PBEsol run on Co2PtNi8(001) surface (space group No. 12), 10.7 Å film finished: surface energy = 2.95 J/m²
r2SCAN run on La5YO9 (space group No. 157), Sr replacing La (Sr_La) (7-fold site), 1 in 10 finished: lattice constant a = 6.748 Å, lattice constant c = 6.068 Å, mean distance from the doped site to its 7 nearest neighbours = 2.614 Å, change in volume per atom = 0.473 %
r²SCAN+rVV10 run on Ge2SeTe (space group No. 26), nanosheet, 1 layer (remark: doubtful) finished: electron affinity = 3.40 eV
r2SCAN run on Ni3Si (trinickel silicide) (space group No. 139), neutral Si vacancy (V_Si), 32-atom cell, Ni-rich finished: formation energy = 1.58 eV
HISS run on SrZrPt2 (space group P4/mmm), (110) surface, 12.0 Å film (remark: doubtful: it includes the strain energy of another functional's geometry) finished: surface energy = 0.92 J/m²
r2SCAN run on LaCuPdSb2 (space group No. 67), Si replacing Sb (Si_Sb) (4-fold site), 1 in 12 finished: substitution energy = 0.13 eV
r2SCAN run on BaAg2VSeS3 (space group No. 1) (remark: doubtful: it includes the strain energy of another functional's geometry) finished: energy of mixing from BaAg2VS4 and BaAg2VSe4 in the I222 structure = 2.020 meV/atom
HSE06 run on BaBi2O6(11-20) surface (space group No. 162), 11.2 Å film finished: calculated smallest direct gap = 2.747 eV; vs experiment: bulk BaBi2O6 (P-31m): optical gap 2.6 eV (diffuse reflectance)
r2SCAN run on CaIrB (space group No. 12), Sr replacing Ca (Sr_Ca), 1 in 12 finished: lattice constant a = 6.909 Å, lattice constant b = 8.970 Å, lattice constant c = 6.970 Å, mean distance from the doped site to its 17 nearest neighbours = 3.328 Å, change in volume per atom = 0.333 %
r2SCAN run on Ti8In(100) surface (space group No. 139), 4.4 Å film finished: mean distance to the nearest neighbour = 2.736 Å, distance between the film's outermost nuclei = 2.742 Å, shortest distance between two atoms = 2.663 Å
r2SCAN run on Ti7Co6(10-11) surface (space group No. 166), 4.2 Å film (remark: doubtful) finished: mean distance to the nearest neighbour = 2.427 Å, distance between the film's outermost nuclei = 3.578 Å, shortest distance between two atoms = 2.353 Å
HSE06+D3(BJ) run on TaReS4 (space group No. 2), Br replacing S (Br_S) (site 3 of 4), 1 in 24 finished: substitution energy = 0.15 eV
HSE12s run on La2Ir4InGa3 (space group P-4m2), Ru substituting for Ir (site 1 of 3), 25% Ru finished: density of states within about 0.4 eV of the Fermi level = 0.372 states/eV per atom
rVV10 run on Sn4S5Te3 (space group No. 156), Sb replacing S (Sb_S) (site 4 of 5), 1 in 15 finished: density of states within about 0.4 eV of the Fermi level = 0.476 states/eV per atom
r²SCAN+SOC run on Sc2SbSe(11-20) surface (space group No. 187), 3.9 Å film (remark: doubtful: it includes the strain energy of another functional's geometry) finished: surface energy = 0.62 J/m²
HSE06+D3 run on YSiTe3 (space group No. 162), nanosheet, 2 layers finished: calculated band gap = 1.59 eV
HSE06 run on Mn2Hg5, (100) thin film, about 10 Å thick, with Au for the outermost Hg finished: calculated band gap = 0.00 eV
PBEsol run on YTaN2O(110) surface (space group No. 26), 6.3 Å film finished: surface energy = 1.39 J/m²
WC run on ScTiVIr2 (space group I-4m2) finished: calculated band gap = 0.00 eV
r2SCAN run on Nb2Te3(100) surface (space group No. 12), 6.2 Å film finished: work function = 4.68 eV
r2SCAN run on MnIr3 (space group No. 194) (remark: not the ground state) finished: density = 18.84 g/cm³, mean distance to the nearest neighbour = 2.664 Å, lattice constant a = 5.452 Å, lattice constant c = 4.324 Å, mean distance from Mn to its 12 nearest neighbours = 2.695 Å
r²SCAN+rVV10 run on NbW2(100) surface (space group No. 65), 9.6 Å film (remark: doubtful: it includes the strain energy of another functional's geometry) finished: surface energy = 4.14 J/m²
PBEsol+D3(BJ) run on SrTeF6(100) surface (space group No. 12), 8.9 Å film finished: ionization energy = 7.42 eV
HSE06 run on LiAlSi2O6 (space group C2/c) finished: lattice constant a = 9.521 Å, lattice constant b = 8.386 Å, lattice constant c = 5.222 Å, density = 3.167 g/cm³, mean distance to the nearest neighbour = 1.677 Å, β of the conventional cell = 110.6 °; vs experiment: a = 9.465, b = 8.393, c = 5.219 Å (single crystal, single-crystal XRD at ambient pressure, on the paper's own axes), density 3.18 g/cm³ (spodumene, single crystal)
r2SCAN run on Sr2Zn4AlSn3 (space group P-4m2) finished: density of states within about 0.4 eV of the Fermi level = 0.218 states/eV per atom
HSE06 run on RhBr3 (rhodium bromide), nanosheet finished: lattice constant a = 6.344 Å, height between the outermost atoms = 2.786 Å
r2SCAN run on Ag2Cu4Al (space group No. 160), Ni replacing Cu (Ni_Cu) (site 3 of 4), 25% Ni finished: density of states within about 0.4 eV of the Fermi level = 0.448 states/eV per atom, spin polarisation near the Fermi level = -29.53 %
PBEsol run on Pt8Te (space group I4/mmm), neutral Pt vacancy (next to 11 Pt and 1 Te), 27-atom cell, Pt-rich finished: formation energy = 0.81 eV
r2SCAN run on MgTa2Se2S2 (space group No. 58) finished: bulk modulus = 89 GPa
r2SCAN run on RuPt2Au (space group No. 166) finished: lattice constant a = 2.782 Å, lattice constant c = 27.59 Å, density = 18.53 g/cm³, mean distance to the nearest neighbour = 2.715 Å, shortest distance between two atoms = 2.692 Å
HISS run on Hf2Zr3N4 (space group No. 164), neutral Zr vacancy (V_Zr) (6-fold site), 36-atom cell finished: density of states within about 0.4 eV of the Fermi level = 0.250 states/eV per atom
HSE06 run on CuSnF6 (space group No. 2) finished: calculated band gap = 4.27 eV